How well do first-principles methods describe C40 NbSi2 (P6422)?

### C11
| source | value | notes |
|---|---|---|
| PBEsol | 373.7 GPa | calculated |
| r²SCAN | 367 GPa | calculated |
| PET-OMat-S (machine-learned potential) | 321.3 GPa | calculated |
| PBE | 348 GPa | calculated |
| PET-OMAD-S (machine-learned potential) | 308.3 GPa | calculated |
| lab | 380.2 GPa | single crystal, resonant ultrasound spectroscopy |

### C33
| source | value | notes |
|---|---|---|
| r²SCAN | 468 GPa | calculated |
| PET-OMat-S (machine-learned potential) | 387.9 GPa | calculated |
| PBE | 441.1 GPa | calculated |
| PBEsol | 468.5 GPa | calculated |
| PET-OMAD-S (machine-learned potential) | 361.9 GPa | calculated |
| lab | 468 GPa | single crystal, resonant ultrasound spectroscopy |

### Debye temperature
| source | value | notes |
|---|---|---|
| r²SCAN | 695 K | calculated |
| PET-OMat-S (machine-learned potential) | 629.1 K | calculated |
| PET-OMAD-S (machine-learned potential) | 615.4 K | calculated |
| PBEsol | 688.8 K | calculated |
| lab | 688 K | single crystal, from elastic constants by resonant ultrasound spectroscopy |
| lab | 608 K | calorimetric, low-temperature specific heat |
| lab | 579 K | calorimetric, low-temperature specific heat |

### C44
| source | value | notes |
|---|---|---|
| r²SCAN | 144 GPa | calculated |
| PBE | 133.1 GPa | calculated |
| PET-OMat-S (machine-learned potential) | 117 GPa | calculated |
| PET-OMAD-S (machine-learned potential) | 112.2 GPa | calculated |
| PBEsol | 138.6 GPa | calculated |
| lab | 145.3 GPa | single crystal, resonant ultrasound spectroscopy |